Calculated properties

According to r²SCAN, triclinic Mo₃Cr₂₂Ni₅₀ (P1) has an average volume per atom of 11.2 Å^3/atom. At the r²SCAN level, rhombohedral LiIrO₃ (R3c) shows a ΔHf of -1.26 eV per atom. At the a learned potential, on slabs that it relaxed and DFT didn't level, orthorhombic Rb₂Hg₃Se₄ (Ibam) (face: (1 0 1)) shows an area-weighted surface energy of the Wulff shape (MLIP-relaxed slabs, no DFT relaxation) of 0.32 J m⁻², an area fraction of the dominant facet family in the Wulff shape (MLIP-relaxed slabs, no DFT relaxation) of 43 %, a flatness of the Wulff polyhedron based on surface slabs relaxed only with a machine-learned force field of 1.11, a Wulff shape elongation (MLIP-relaxed slabs, no DFT relaxation) of 1.299, a sphericity Ψ of the Wulff construction from slabs optimized with a machine-learned interatomic potential and not with DFT of 0.93 and an area fraction of {101} facets in the Wulff shape (MLIP-relaxed slabs, no DFT relaxation) of 1 %. According to r²SCAN, trigonal Mg₂SCl₂ (P3̄m1) has a ρ of 2.40 g/cm³, an energy relative to competing phases of 2 meV/atom and a cohesive energy of the solid of 3.75 eV per atom. In experiments on ZnIn2S4 (phase not stated), the band gap is 2.2 eV. According to HSE, hexagonal zinc thioindate (P3̄m1) has a computed energy gap of 1.00 eV. According to GGA-PBEsol, the (110) face of monoclinic Sc₄V₂₃FeGe₂₄ (C2) has a surface energy of 2.03 J m⁻². At the r²SCAN level, AlB2-type ZrB2 (P6/mmm) shows a net magnetization of 0.00 μB/atom. According to r²SCAN+rVV10, orthorhombic CsCu₅S₃ (Pmma) (remark: another defect is cheaper) has a formation energy of the most stable exchange antisite pair of 3.99 eV. At the r²SCAN level, trigonal Re₂Fe₇ (P3̄m1) shows a ρ of 11.27 g/cm³, an energy relative to competing phases of 21 meV/atom, a cohesive energy of the solid of 5.28 eV per atom and a N(EF) of 0.40 per eV per atom. According to r²SCAN, tetragonal Ta₁₆H (P4̄m2) (nonmagnetic calculation) has a computed energy gap of 0.00 eV. At the r²SCAN level, orthorhombic La₃Ni₂Si₃ (Cmcm) shows a ρ of 5.86 g/cm³, an energy relative to competing phases of 33 meV/atom, a cohesive energy of the solid of 5.13 eV per atom and a N(EF) of 0.53 per eV per atom. According to HSE06+D3, delafossite silver indium oxide has a net magnetization of 0.00 μB/atom. Experimentally, SrAl2O4 (P21) has an optical gap of 6.5 eV (onset of fundamental absorption in VUV spectra). According to G0W0 with spin-orbit coupling, monoclinic strontium monoaluminate has a computed energy gap of 7.33 eV. According to r²SCAN+rVV10, trigonal SrZn₄Te₅ (P3m1) has a ρ of 5.19 g/cm³, an energy relative to competing phases of 162 meV/atom and a cohesive energy of the solid of 2.79 eV per atom. According to r²SCAN, triclinic Lu₈PdGe₃O₂₀ (P1) has a rigidity modulus of 58 GPa and an E-modulus of 147 GPa. According to r²SCAN, the (011) face of orthorhombic SrPd₂Tl₂ (Pnma) has an E_vac − EF of 3.05 eV.